First-principles data

* wakefieldite (yttrium orthovanadate), neutral vanadium vacancy, cell size N_atoms = 36: PBEsol net spin magnetization integrated over the cell 1 μ_B, largest local spin magnetic moment μ_spin 0.291 μ_B
* orthorhombic SiP2 (Pbam), sheet, 1 layer: r2SCAN+D3(BJ) mean nearest-neighbor separation 2.240 Å, z_max − z_min of the atomic positions 5.548 Å, cell length a 3.432 Å, unit-cell parameter b 10.06 Å
* Fe1 Ni4 Ru3 (No. 166): SevenNet-l3i5 (machine-learned potential) Hill shear modulus 73.34 GPa, Young's modulus E in the Hill approximation 198.7 GPa, elastic stiffness coefficient c11 352.4 GPa, elastic stiffness coefficient c12 180.8 GPa, elastic stiffness coefficient c13 142.7 GPa, elastic stiffness coefficient c33 418.5 GPa
* 2H beta-gallium selenide, Si dopant on a Ga site, 1 out of 16: SevenNet-0 (machine-learned potential) (remark: doubtful: it includes the strain energy of another functional's geometry) substitution energy 0.44 eV
* tetragonal BaZn2As2, (101) surface, film 7.8 angstroms in thickness: PBEsol surface energy σ 0.63 J/m2
* anti-NiAs-type niobium nitride, (10-10) surface, film 5.2 angstroms in thickness: PBE surface energy σ 2.11 J/m2
* Ba3Zr2O7 (I4/mmm), Cl substituting for O (site 2 of 3), 14.3% Cl: PBEsol cell length a 4.201 Å, unit-cell edge length c 23.36 Å, average bond length at the dopant site (2 nearest neighbors) 2.654 Å, relative variation of the volume per atom 8.947 %
* Mg3ZnO4 (P-43m): PBEsol+D3(BJ) V/N 11.9 Å^3/atom
* yttrium platinum bismuthide (No. 216): PBEsol cell length a 6.650 Å, ρ 11.13 g/cc, mean nearest-neighbor separation 2.880 Å, mean Y–neighbor distance (4 nearest neighbors) 2.880 Å; vs measured: a = 6.651 Å (single crystal)
* InGa2AlPN3 (Pm): PBEsol ρ 5.219 g/cc, mean nearest-neighbor separation 2.034 Å, cell length a 5.632 Å, unit-cell parameter b 3.337 Å, unit-cell edge length c 6.001 Å, conventional unit-cell parameter β 92.12 deg
* C3 Ge2 Si5 (No. 5): PBE (remark: doubtful) hole effective mass m_h* harmonically averaged over directions 0.505 m0
* ordered Li3Sb0.5As0.5 (No. 166), neutral As vacancy, cell size N_atoms = 32: LDA (remark: doubtful: the moment doesn't fit the electron count, so bands are partly filled on this k-mesh) net spin magnetization integrated over the cell 0.871 μ_B, largest local spin magnetic moment μ_spin 0.017 μ_B
* PdTe2 (Pa-3), (001) surface, 16.7 Å film: PBE workfunction 4.67 eV
* ordered Hf0.5Zr0.5O2 (No. 7), (010) surface, film 10.0 angstroms in thickness: LDA surface energy σ 2.15 J/m2
* ordered Hf0.25Zr0.25Ti0.5Si2 (No. 5), As dopant on a Si site (site 4 of 6), 1 out of 24: PBE density of states within about 0.4 eV of the Fermi energy 0.313 states/eV per atom
* B2 Br1 La1 O4 (No. 2): MACE-MPA-0 (machine-learned potential) Hill shear modulus 33.38 GPa, Young's modulus E in the Hill approximation 85.71 GPa, maximum zone-centre vibrational frequency of the computational cell 1406 cm^-1, Poisson's ratio (Hill) 0.284, polycrystalline longitudinal sound velocity 5.042 km s⁻¹, polycrystalline shear wave velocity 2.770 km s⁻¹
* C1 Hf1 N2 Nb2 (No. 164), neutral Nb-on-Hf antisite, relative to the pure elements, supercell of 24 atoms: SevenNet-0 (machine-learned potential) energy of formation 2.12 eV
* Cd1 Cl4 Ni1 (No. 12): r2SCAN+rVV10 magnetic moment per atom 0.33 Bohr magnetons per atom
* fluorite-type PtIn2, (111) surface, film 14.9 angstroms in thickness: PBE surface energy σ 0.69 J/m2
* LiMn2InTe4 (I-42m), neutral In-on-Mn antisite, 32-atom cell: r2SCAN (remark: doubtful: the moment doesn't fit the electron count, so bands are partly filled on this k-mesh) net spin magnetization integrated over the cell 4.249 μ_B, largest local spin magnetic moment μ_spin 4.327 μ_B
* ordered W0.5Mo0.5Si2 (No. 12), (100) surface, film 7.8 angstroms in thickness: PBE (remark: doubtful: it includes the strain energy of another functional's geometry) surface energy σ 2.38 J/m2
* aluminum antimonide (No. 63), (100) surface, film 5.5 angstroms in thickness: r2SCAN surface energy σ 0.30 J/m2
* FeB-type hafnium monosilicide (No. 62), (001) surface, film 13.1 angstroms in thickness: PET-OMAD-S (machine-learned potential) surface energy σ 2.33 J/m2
* HfCoGa (P-62m): PBEsol density of states within about 0.2 eV of the Fermi energy 0.692 states/eV per atom
* Ta1 W3 (No. 225), (110) surface, film 9.0 angstroms in thickness: PBEsol surface energy σ 3.43 J/m2
* beta-MnO2 (P42/mnm), neutral O vacancy, 24-atom cell: LDA density of states within about 0.4 eV of the Fermi energy 0.419 states/eV per atom, spin polarisation near the Fermi level -4.20 %, net spin magnetization integrated over the cell 0.164 μ_B, largest local spin magnetic moment μ_spin 2.809 μ_B
* boron arsenide (No. 156), freestanding sheet, 3 layers thick: HSE06@PBE electron affinity (EA) 4.16 eV
* ordered HgS0.2Se0.8 (No. 160), (11-20) surface, film 8.6 angstroms in thickness: r2SCAN electron affinity (EA) 4.70 eV
* Ni3 Pt1 Si4 (No. 6), neutral Pt-on-Ni antisite (site 2 of 3), cell size N_atoms = 32: r2SCAN mean outward relaxation of the nearest neighbours around the defect 0.068 Å, maximum host-atom displacement Δr_max 0.112 Å
* Ag1 Al1 Co1 Pt1 (No. 216): MACE-MPA-0 (machine-learned potential) V/N 14.6 Å^3/atom
* Si5 Sn1 (No. 44), (010) surface, hydrogen-terminated film, 17.8 Å thick: LDA (remark: doubtful: it includes the strain energy of another functional's geometry) surface energy γ relative to the bulk crystal and gas-phase H2 0.128 J/m2
* titanium cobalt antimonide (No. 160), neutral Co-on-Sb antisite, 24-atom supercell, -2% in-plane biaxial strain, (111)-oriented in the ordered crystal's frame: PBEsol (remark: doubtful) computed largest energy gap near the Fermi level 0.200 eV